DFT results

formula  symmetry  case  theory  remark  result  measured
NiAg2Cu3  C2/m  -  PET-OMat-S (machine-learned potential)  -  volume 13.6 Å³ per atom  -
ZrGa3  -  (100) film, about 10 Å thick  LDA  -  computed band gap 0.00 eV  -
tetragonal niobium chromium nitride (Nb4CrN5)  No. 139  (110) surface plane, 8.6 Å film  r²SCAN  not the ground state; doubtful: it includes the strain energy of another functional's geometry  surface energy 1.25 J/m²  -
tetragonal Hf-Cd compound HfCd (110) surface  No. 129  4.3 Å film  PBE  -  work function 3.70 eV  -
cubic molybdenum cobalt silicide (MoCoSi)  No. 216  (110) surface plane, 3.9 Å film  RPBE  -  work function 4.29 eV  -
cubic Zn4SeS3  No. 215  -  PET-MAD-S 1.6 (machine-learned potential)  -  highest zone-centre vibration of the computed cell 306.2 cm⁻¹; energy of mixing from ZnS and ZnSe in the F-43m structure 8.506 meV/atom  -
gallium aluminum antimonide (GaAl2Sb3)  -  (11-20) film, about 9 Å thick ({110} on the underlying cubic axes), with As for the outermost Sb  PBEsol  -  ionization potential 4.94 eV  -
trigonal NbMoSSe3  No. 156  -  PBE+D3(BJ)  doubtful  density of states within about 0.4 eV of the Fermi level 0.377 states/eV per atom  -
Ge4Si  C2/m  (100) surface, 11.5 Å film, hydrogen-capped  PBEsol  -  electron affinity 3.65 eV  -
hexagonal SiC (carborundum)  No. 194  (10-10) surface plane, 4.9 Å film  WC  doubtful: it includes the strain energy of another functional's geometry  surface energy 2.86 J/m²  SiC (hexagonal, P63mc): mean surface energy 3 J/m²
w-boron nitride  No. 186  -  PET-OMAD-S (machine-learned potential)  -  formation energy -1.37 eV per atom  formation enthalpy -263.2 kJ/mol (powder, 298.15 K, fluorine bomb calorimetry)
body-centered cubic elemental tantalum (110) surface  -  9.3 Å film  LDA  doubtful: it includes the strain energy of another functional's geometry  surface energy 2.64 J/m²  Ta (bcc, Im-3m): mean surface energy 2.9 J/m² (value for 0 K)
Ag6AlIn5O12  P-31m  -  MACE-MPA-0 (machine-learned potential)  -  volume 14.7 Å³ per atom  -
monoclinic hafnium tin sulfide (HfSnS4)  No. 12  sheet, 1 layer  PET-MAD-S 1.6 (machine-learned potential)  doubtful: it includes the strain energy of another functional's geometry  formation energy -1.12 eV per atom  -
hexagonal Ga2TeSe  No. 186  sheet, 2 layers  SCAN  doubtful  mean electron effective mass 0.16 electron masses  -
orthorhombic silver gold telluride (AgAuTe)  No. 63  (100) surface plane, 8.8 Å film  PBEsol  -  mean distance to the nearest neighbour 2.670 Å; distance between the film's outermost nuclei 7.403 Å; shortest distance between two atoms 2.604 Å  -
tetragonal cerium rhodium phosphide (CeRh2P2)  No. 129  (100) surface plane, 4.1 Å film  PBEsol  -  mean distance to the nearest neighbour 2.427 Å; distance between the film's outermost nuclei 2.471 Å; shortest distance between two atoms 2.304 Å  -
rhombohedral manganese nickel telluride (MnNiTe2)  No. 166  (11-20) surface plane, 7.6 Å film  AM05  doubtful  work function 4.26 eV  -
orthorhombic hafnium titanium nitride (HfTiN)  No. 65  V_N⁰ defect (next to 2 Hf and 4 Ti), 24-atom cell  LDA  -  density of states within about 0.4 eV of the Fermi level 0.585 states/eV per atom  -
1T-TiSe2  P-3m1  sheet, 4 layers  LDA  -  cleavage energy 0.33 J/m²  -
monoclinic La4SeSO12  No. 5  -  r²SCAN+rVV10  doubtful: it includes the strain energy of another functional's geometry  energy of mixing from La2SO6 and La2SeO6 in the C2/c structure 2.444 meV/atom  -
monoclinic In5GaSbPAs4  No. 6  -  PBE  -  energy of mixing from In5GaP2As4 and In5GaSb2As4 in the Pm structure 18.34 meV/atom  -
orthorhombic IrPtGeSi (100) surface  No. 31  5.4 Å film  PBEsol  -  mean distance to the nearest neighbour 2.384 Å; distance between the film's outermost nuclei 3.836 Å; shortest distance between two atoms 2.310 Å  -
monoclinic Ta5SbAs3  No. 8  -  PBEsol  -  density of states within about 0.4 eV of the Fermi level 0.358 states/eV per atom; energy of mixing from Ta5As4 and Ta5Sb4 in the I4/m structure -2.019 meV/atom  -